delta-MoN (P63mc): theory against experiment

Band gap
- calculated, GGA-PBE: 0.00 eV
- calculated, AM05: 0.00 eV
- calculated, optB86b-vdW: 0.00 eV
- calculated, HSEsol: 0.00 eV
- calculated, PBE0: 0.00 eV
- calculated, TPSS: 0.00 eV
- calculated, revTPSS: 0.00 eV
- calculated, OFR2: 0.00 eV
- calculated, GGA-PBEsol: 0.00 eV
- calculated, rVV10: 0.00 eV
- calculated, PBE+D3(BJ): 0.00 eV
- calculated, MS2: 0.00 eV
- calculated, SOGGA: 0.00 eV
- calculated, r²SCAN: 0.00 eV
- lab: 0 eV (a metal, no gap)

Shear modulus
- calculated, rVV10: 193 GPa
- calculated, vdW-DF-cx: 226 GPa
- calculated, optB88-vdW: 205 GPa
- calculated, PBE+D3: 227 GPa
- calculated, GGA-PBEsol: 232 GPa
- calculated, r2SCAN+D4: 209 GPa
- calculated, revPBE+D3: 234 GPa
- calculated, r²SCAN: 202 GPa
- calculated, RPBE: 200 GPa
- calculated, LDA: 243 GPa
- calculated, GGA-PBE: 211 GPa
- calculated, revPBE: 203 GPa
- calculated, r2SCAN+D3: 210 GPa
- calculated, rev-vdW-DF2: 218 GPa
- lab: 190 GPa (ultrasonic sound velocities)

Bulk modulus
- calculated, vdW-DF3-opt2: 352 GPa
- calculated, GGA-PBEsol: 366.9 GPa
- calculated, RPA, on the r2SCAN structure: 352 GPa
- calculated, BEEF-vdW: 320 GPa
- calculated, vdW-DF-cx: 362 GPa
- calculated, optB88-vdW: 336 GPa
- calculated, LDA: 387 GPa
- calculated, RPBE: 315 GPa
- calculated, r²SCAN: 345 GPa
- calculated, rVV10: 308 GPa
- calculated, r2SCAN+D3: 369 GPa
- calculated, AM05: 370 GPa
- calculated, GGA-PBE: 333 GPa
- calculated, PBE+D3: 355 GPa
- lab: 335 GPa (hexagonal delta, powder, synchrotron XRD in diamond-anvil cell)

Volume
- calculated, r2SCAN+D3(BJ): 9.942 Å³/atom
- calculated, r²SCAN: 10.04 Å³/atom
- calculated, LDA: 9.703 Å³/atom
- calculated, HSE06: 9.827 Å³/atom
- calculated, GGA-PBEsol: 9.828 Å³/atom
- calculated, r2SCAN+D3: 9.94 Å³/atom
- calculated, B3LYP: 10.23 Å³/atom
- calculated, PBE0: 9.83 Å³/atom
- calculated, revPBE: 10.22 Å³/atom
- calculated, vdW-DF2: 10.89 Å³/atom
- calculated, PBE+D3: 9.89 Å³/atom
- calculated, BLYP: 10.57 Å³/atom
- calculated, GGA-PBE: 10.13 Å³/atom
- calculated, SevenNet-l3i5 (machine-learned potential): 10.26 Å³/atom
- lab: 10.01 Å³/atom (diffraction)

Lattice constant a
- calculated, r²SCAN: 5.737 Å
- calculated, r2SCAN0: 5.728 Å
- calculated, LDA: 5.652 Å
- calculated, HSE06+D3: 5.634 Å
- calculated, PBE0: 5.695 Å
- calculated, vdW-DF2: 5.909 Å
- calculated, LAK: 5.799 Å
- calculated, rVV10: 5.806 Å
- calculated, GGA-PBE: 5.746 Å
- calculated, revPBE: 5.767 Å
- calculated, HSE06: 5.692 Å
- calculated, OFR2: 5.712 Å
- calculated, GGA-PBEsol: 5.681 Å
- calculated, BEEF-vdW: 5.759 Å
- lab: 5.725 Å (hexagonal, superstructure cell with doubled axes)

Lattice constant c
- calculated, GGA-PBE: 5.663 Å
- calculated, r²SCAN: 5.642 Å
- calculated, LDA: 5.591 Å
- calculated, RPBE: 5.686 Å
- calculated, PBE0: 5.602 Å
- calculated, OFR2: 5.64 Å
- calculated, r2SCANh: 5.62 Å
- calculated, revTPSS: 5.668 Å
- calculated, vdW-DF3-opt2: 5.648 Å
- calculated, GGA-PBEsol: 5.623 Å
- calculated, HSE06: 5.601 Å
- calculated, PBE+D3(BJ): 5.631 Å
- calculated, HSE06+D3: 5.568 Å
- calculated, r2SCAN+D4: 5.625 Å
- lab: 5.608 Å (hexagonal, N superlattice)
- lab: 5.619 Å (powder, neutron diffraction)
- lab: 5.619 Å (hexagonal delta, powder XRD)